First-principles data

Compound & Space group & System & Theory & Volume [Å³ per atom] & lab value \\
\hline
Co3Si & P63/mmc & uniaxial strain ε = -2.4% along [0001] & HISS & 9.7 & - \\
GeSi3 & R-3 & ε_biax = +0.5% in the (0001) plane & GGA-PBEsol & 18.7 & - \\
aluminium tetraoxycarbide (Al4CO4) & Cmc21 & ε_biax = +0.5% in the (001) plane & PET-OMAD-S+D3(BJ) (machine-learned potential) & 12.4 & unstrained Al4CO4 (Cmc21): volume 12.46 Å³/atom (diffraction) \\
Cd6PbTe7 & R3m & - & PET-OMat-S (machine-learned potential) & 37.9 & - \\
silver aluminum diselenide (AgAlSe2) & R-3m & - & MACE-MPA-0 (machine-learned potential) & 20.5 & AgAlSe2 (I-42d): volume 23.83 Å³/atom (diffraction) \\
Ir2CuAl & P4mm & - & r²SCAN & 13.2 & - \\
L12 CoNi3 & - & - & r²SCAN & 10.6 & - \\
CuPt-ordered GaInP2 & - & ε_biax = +2% in the (10-10) plane & PET-OMat-S+D3(BJ) (machine-learned potential) & 23.4 & - \\
YPt6Sb & P4/mmm & - & GGA-PBEsol & 16.6 & - \\
Ba3N8O6P6 & P-3 & - & GGA-PBEsol & 13.0 & volume 13.03 Å³/atom (297 K, diffraction) \\
NbRb3SeTe3 & R3m & ε_biax = -2.4% in the (0001) plane & PET-MAD-S 1.6 (machine-learned potential) & 40.7 & - \\
CNH6F & R3m & - & r²SCAN+D3(BJ) & 8.2 & - \\
CsCl-type LiPd & Pm-3m & - & GGA-PBEsol & 12.7 & volume 13.31 Å³/atom (diffraction) \\
CdZn2Se3 & Imm2 & at 2 GPa & GGA-PBEsol & 23.4 & - \\
α-iron disilicide & - & ε_biax = -2.4% in the (001) plane & HSE & 11.5 & unstrained FeSi2 (P4/mmm): volume 12.88 Å³/atom (diffraction) \\
LaYAuPd & F-43m & - & rVV10 & 24.9 & - \\
SrZrSi2O7 & C2 & +1% biaxial strain in the (001) plane & r²SCAN & 13.0 & unstrained SrZrSi2O7 (P21/c): volume 13.28 Å³/atom (295 K, diffraction) \\
iron dicarbide (FeC2) & Pmmn & - & GGA-PBEsol & 7.3 & - \\
Cu2In & C2/c & - & HSE & 15.3 & - \\
AsCa2MgSb & Cmc21 & - & GGA-PBEsol & 27.1 & - \\
Mg2Se3Sn2Te & Cm & ε_biax = -2% in the (100) plane & r²SCAN & 25.2 & - \\
CoMo3 & Immm & - & GGA-PBEsol & 14.2 & - \\
MoRh6W & P-6m2 & - & DFT-LDA & 13.7 & - \\
KMgZnBO3Br2 & R3 & - & vdW-DF-cx & 23.0 & - \\
Au2In2B & Immm & - & HSE & 19.3 & - \\
MoN3Sc & Ama2 & - & rMS-RPBEl & 13.4 & - \\
MgCd3S3Se & P3m1 & at 2 GPa & DFT-LDA & 23.4 & - \\
ZnCrF6 & R-3 & - & HISS & 12.8 & - \\
C2ScY3 & R-3m & - & r²SCAN & 21.8 & - \\
NVW & P3m1 & - & DFT-LDA & 11.1 & - \\
NbPdTiZr & Cmm2 & - & PET-OMat-S (machine-learned potential) & 18.1 & - \\
Zr3SeTe5 & P3m1 & +1.6% biaxial strain in the (0001) plane & rVV10 & 31.1 & - \\